First-principles data

[DFT-PBEsol] V2Pt3Zn in P4/mmm, #123: stiffness matrix element C33 = 356.8 GPa, stiffness matrix element C44 = 126.0 GPa, Poisson's ratio νH in the Hill approximation = 0.284, polycrystalline longitudinal sound velocity = 5.163 km s⁻¹, speed of sound (shear waves, polycrystal) = 2.834 km s⁻¹, ΘD (elastic) = 391.6 K
[DFT-r2SCAN] LuOs2Al2B in P4/mmm: stiffness matrix element C33 = 289.6 GPa, stiffness matrix element C44 = 61.79 GPa, Poisson's ratio νH in the Hill approximation = 0.261, polycrystalline longitudinal sound velocity = 5.290 km s⁻¹, speed of sound (shear waves, polycrystal) = 3.008 km s⁻¹, ΘD (elastic) = 398.2 K
[DFT-PBEsol] Be4IrIn in F-43m, #216: G_VRH = 110.6 GPa, Young's modulus E in the Hill approximation = 274.3 GPa, stiffness matrix element C11 = 329.0 GPa, stiffness matrix element C12 = 99.67 GPa, stiffness matrix element C44 = 107.9 GPa, Poisson's ratio νH in the Hill approximation = 0.240
[r2SCAN+rVV10] Mg3Ge2ZnO6 in Pm, #6: hole effective mass mh* harmonically averaged over directions = 2.562 m_e
[DFT-r2SCAN] Zr4CN3 in Pmmm: ΔEf = -1.80 eV per atom
[AM05] rock-salt SnTe in Fm-3m: volume = 31.2 A^3/atom [experiment: volume 31.45 Å³/atom (diffraction)]
[MACE-MPA-0 (machine-learned potential)] K3HfZr2Te6 in Cm: bulk modulus K = 32 GPa
[PBE0] Na2LiSe3 in Cm, #8: theoretical bandgap = 2.64 eV
[r2SCAN+D3(BJ)] SiSe2F5 in C2/m: density of electronic states g(E) within roughly 0.4 eV on either side of the Fermi level = 0.124 states/eV per atom
[r2SCAN+rVV10] TiZr2Zn3 in P4/mmm, #123: ΔEf = -0.30 eV per atom
[PET-OMat-S (machine-learned potential)] LuF3 in P-3m1: volume = 13.8 A^3/atom
[rVV10] GaAlS2Se in Cm, #8, +0.5% biaxial strain in the (100) plane (remark: without LO-TO splitting): maximum zone-center phonon frequency (no LO-TO splitting) = 471 1/cm
[DFT-r2SCAN] CsKAg2ZrS4 in P2, #3, +2.4% biaxial strain in the (010) plane (remark: without LO-TO splitting): maximum zone-center phonon frequency (no LO-TO splitting) = 368 1/cm
[DFT-r2SCAN] chalcopyrite cadmium silicon arsenide, -1% biaxial strain in the (100) plane: lowest zone-center optical phonon frequency (negative if imaginary) = 49.71 1/cm
[PBEsol+DMFT] Zn5NiO6 in C2/m, +1.5% shear strain between [100] and [010]: maximum dynamically screened moment of a d shell in the paramagnetic state = 1.887 μ_B, instantaneous d-shell moment (maximum over sites) = 1.915 μ_B
[optPBE-vdW] Ga2Al3Se8 in C2/m, #12: volume = 22.9 A^3/atom
[DFT-PBEsol] Na2LiRhH6 in P-3m1, #164: volume = 11.4 A^3/atom
[DFT-HSE06] Ba3SrTa2O9 in P-3m1, #164: lowest zone-center optical phonon frequency (negative if imaginary) = -93.49 1/cm
[TASK] Sn2Pb3SeTe4 in R3m, #160: electron effective mass m* = 0.23 m_e
[DFT-r2SCAN] Ti8PbGe3 in Imm2, #44, at 5 GPa: lowest zone-center optical phonon frequency (negative if imaginary) = 99.76 1/cm
[PET-OMAD-S (machine-learned potential)] Sc2YAlO6 in R-3: stiffness matrix element C44 = 62.84 GPa, Poisson's ratio νH in the Hill approximation = 0.267, polycrystalline longitudinal sound velocity = 7.849 km s⁻¹, speed of sound (shear waves, polycrystal) = 4.423 km s⁻¹, ΘD (elastic) = 646.0 K
[HISS] Mo3S4SeTe in Cm, at 6 GPa: theoretical bandgap = 1.07 eV
[DFT-PBEsol] CaPtGeSi2 in I4mm: resistivity ρ at 300 K = 26.1 micro-ohm cm
[DFT-HSE06] TiZn2Al in P4/mmm, #123: lowest zone-center optical phonon frequency (negative if imaginary) = 146.4 1/cm
[DFT-HSE06] ordered Sc0.5In0.5N in I41/amd, #141, +1.5% biaxial strain in the (001) plane, other dimensions held: theoretical minimum vertical band gap = 2.630 eV
[DFT-r2SCAN] PtMn3B2 in Fmm2, #42: density of electronic states g(E) within roughly 0.2 eV on either side of the Fermi level = 0.575 states/eV per atom, degree of spin polarisation around EF = -33.39 %, max. atomic spin moment ms = 3.256 μ_B
[DFT-r2SCAN] Cs2Na2ZrS3Se in P1, #1, on the lattice of Cs2Ag2ZrS3Se: theoretical minimum vertical band gap = 3.198 eV
[DFT-r2SCAN] AuAg3 in I4/mmm, #139: density of electronic states g(E) within roughly 0.2 eV on either side of the Fermi level = 0.261 states/eV per atom, average Fermi velocity = 13.29 10⁵ m/s, polarization-averaged intraband plasma energy = 8.414 eV, in-plane Drude plasma frequency = 8.319 eV, unscreened plasma frequency along c = 8.601 eV, direction-averaged ρλ = 9.637 10⁻¹⁶ Ω m²
[WC] Ca2MgS3 in P-3m1, #164: volume = 20.7 A^3/atom
[DFT-r2SCAN] Hg2Cd3S3Te2 in R3m, #160: volume = 29.3 A^3/atom
[MACE-MPA-0 (machine-learned potential)] β-molybdenum monoboride, +3.6% biaxial strain in the (100) plane (remark: without LO-TO splitting): maximum zone-center phonon frequency (no LO-TO splitting) = 575 1/cm
[HISS] Zr2Ti2GeSi in P4mm, #99, +2% biaxial strain in the (001) plane, other dimensions held: lowest zone-center optical phonon frequency (negative if imaginary) = 128.7 1/cm